DFT results

r²SCAN gives Al47Yb2B98 (space group P6/m) a volume per atom of 8.6 Å^3/atom.
r2SCAN+U gives Ti2MnO6 (space group Fddd) a volume per atom of 11.0 Å^3/atom.
r²SCAN predicts that Al2RhLi (space group P-3m1) has a volume per atom of 15.1 Å^3/atom. Experimentally, Al2RhLi (Fm-3m) has a volume of 13.35 Å³/atom (diffraction).
r²SCAN predicts that magnesium tungstate (MgWO4) (space group Pbcn) has a volume per atom of 11.3 Å^3/atom. In the lab, MgWO4 (P2/c) shows a volume of 11.00 Å³/atom (diffraction).
r2SCAN+rVV10 gives SnLi2Se3 (space group Cmc2_1) a volume per atom of 25.7 Å^3/atom. In experiments on SnLi2Se3 (Cc), the volume is 25.08 Å³/atom (173 K, diffraction).
r2SCAN+rVV10 gives W3TeS5 (space group Cm) a volume per atom of 19.6 Å^3/atom.
r2SCAN+rVV10 predicts that As6S5 (space group P1) has a volume per atom of 25.7 Å^3/atom.
r²SCAN gives Mn4Sn3 (space group Pnma) a volume per atom of 19.5 Å^3/atom.